anti-NiAs-type niobium nitride, starting from the NiAs-type structure
functional: DFT (r2SCAN)
density of electronic states g(E) within roughly 0.2 eV on either side of the Fermi level: 0.297 states/eV per atom
average Fermi velocity: 4.553 10⁵ m/s
modulus of rigidity (Hill average): 181.0 GPa
Hill-averaged Young's modulus: 457.5 GPa
C11: 474.6 GPa
C12: 274.9 GPa
experiment: NbN (hexagonal epsilon-NbN, P63/mmc): shear modulus 200.5 GPa (ceramic, 300 K, ultrasonic interferometry); NbN (hexagonal): Young's modulus 480 GPa

α-tantalum
functional: revPBE
density of electronic states g(E) within roughly 0.2 eV on either side of the Fermi level: 1.367 states/eV per atom
average Fermi velocity: 5.760 10⁵ m/s
modulus of rigidity (Hill average): 64.94 GPa
Hill-averaged Young's modulus: 174.8 GPa
C11: 256.1 GPa
C12: 155.3 GPa
experiment: shear modulus 69 GPa (0 K), Young's modulus 186 GPa (wire), C11 266.32 GPa (bcc), C12 160.98 GPa (bcc, single crystal, 298 K, adiabatic)

tetragonal Hf1 Nb1 O6 Pb2 (I4mm, no. 107), in the unit cell of Pb₂HfTiO₆
functional: AM05
density of electronic states g(E) within roughly 0.2 eV on either side of the Fermi level: 0.386 states/eV per atom

MgSn3 (P63/mmc)
functional: PBE+D3
remark: doubtful: the k-mesh, or the interpolation on it, may be too coarse
density of electronic states g(E) within roughly 0.2 eV on either side of the Fermi level: 0.551 states/eV per atom

hexagonal I1 Sb1 W1 (P6̄m2, no. 187)
functional: DFT (LDA)
density of electronic states g(E) within roughly 0.2 eV on either side of the Fermi level: 0.939 states/eV per atom

tetragonal Ag1 Hf2 (I4/mmm, no. 139)
functional: r2SCAN+SOC
density of electronic states g(E) within roughly 0.2 eV on either side of the Fermi level: 0.361 states/eV per atom
average Fermi velocity: 4.793 10⁵ m/s

rhombohedral C1 K6 Se1 (R3̄m, no. 166)
functional: rSCAN
density of electronic states g(E) within roughly 0.2 eV on either side of the Fermi level: 0.756 states/eV per atom

Sn3C (P-3m1)
functional: r2SCAN+rVV10
density of electronic states g(E) within roughly 0.2 eV on either side of the Fermi level: 0.373 states/eV per atom

orthorhombic Nb1 Si4 Ta1 (F222, no. 22)
functional: DFT (LDA)
density of electronic states g(E) within roughly 0.2 eV on either side of the Fermi level: 0.313 states/eV per atom

monoclinic Al3 As4 In1 (P2/m, no. 10), pressurized to 5 GPa
functional: r2SCAN+D3(BJ)
density of electronic states g(E) within roughly 0.2 eV on either side of the Fermi level: 0.203 states/eV per atom

Ta2V3CN4 (P3m1)
functional: DFT (PBEsol)
density of electronic states g(E) within roughly 0.2 eV on either side of the Fermi level: 0.366 states/eV per atom

hexagonal Ge1 Pd6 Si2 (P6̄, no. 174)
functional: PW91
density of electronic states g(E) within roughly 0.2 eV on either side of the Fermi level: 0.247 states/eV per atom

cubic Ga1 Mg2 Pt1 (F4̄3m, no. 216), in the unit cell of Li₂PtGa
functional: vdW-DF-cx
density of electronic states g(E) within roughly 0.2 eV on either side of the Fermi level: 0.243 states/eV per atom
average Fermi velocity: 10.28 10⁵ m/s

B2 RhAl (Pm-3m), at 6 GPa
functional: rSCAN
density of electronic states g(E) within roughly 0.2 eV on either side of the Fermi level: 0.241 states/eV per atom
average Fermi velocity: 6.239 10⁵ m/s

trigonal B1 Nb4 P1 Te2 (P3̄m1, no. 164), (0001)-plane biaxial strain: +0.75%
functional: DFT (PBE)
density of electronic states g(E) within roughly 0.2 eV on either side of the Fermi level: 0.567 states/eV per atom
elastic strain energy: 0.710 meV atom⁻¹
mean in-plane stress σ_∥ (positive = tensile): 1.090 GPa

orthorhombic Ge1 Si1 Sn2 (Pmm2, no. 25), (001)-plane biaxial strain: +3%
functional: r2SCAN+D3(BJ)
remark: doubtful
density of electronic states g(E) within roughly 0.2 eV on either side of the Fermi level: 0.044 states/eV per atom

monoclinic Fe4 Mn1 Pd5 (P2/m, no. 10)
functional: r2SCAN+rVV10
density of electronic states g(E) within roughly 0.2 eV on either side of the Fermi level: 0.579 states/eV per atom
electron spin polarization in an energy window around E_F: -55.35 %
maximum local spin moment: 3.926 μ_B

Co3Ni2Ag (P-3m1)
functional: PW91
density of electronic states g(E) within roughly 0.2 eV on either side of the Fermi level: 1.183 states/eV per atom
electron spin polarization in an energy window around E_F: -71.24 %
maximum local spin moment: 1.778 μ_B

SrPbDySbO6 (F-43m)
functional: DFT (PBE)
density of electronic states g(E) within roughly 0.2 eV on either side of the Fermi level: 0.665 states/eV per atom
electron spin polarization in an energy window around E_F: -100 %
maximum local spin moment: 4.820 μ_B

trigonal Si2 Sr1 Ti2 (P3̄m1, no. 164)
functional: DFT (r2SCAN)
density of electronic states g(E) within roughly 0.2 eV on either side of the Fermi level: 0.327 states/eV per atom
electron spin polarization in an energy window around E_F: 90.01 %
maximum local spin moment: 0.851 μ_B

L12 TaIr3 (Pm-3m)
functional: PW91
density of electronic states g(E) within roughly 0.2 eV on either side of the Fermi level: 0.378 states/eV per atom
average Fermi velocity: 6.043 10⁵ m/s
modulus of rigidity (Hill average): 199.9 GPa
Hill-averaged Young's modulus: 497.6 GPa
C11: 517.7 GPa
C12: 227.7 GPa

trigonal Ga1 Ge2 In1 Te5 (P3m1, no. 156)
functional: DFT (r2SCAN)
density of electronic states g(E) within roughly 0.2 eV on either side of the Fermi level: 0.290 states/eV per atom

CsCl-type ThBi, in the unit cell of ThSb
functional: r2SCAN+D3(BJ)-ATM
density of electronic states g(E) within roughly 0.2 eV on either side of the Fermi level: 0.933 states/eV per atom
average Fermi velocity: 4.210 10⁵ m/s

Ta3WC4 (R-3m)
functional: DFT (PBE)
density of electronic states g(E) within roughly 0.2 eV on either side of the Fermi level: 0.338 states/eV per atom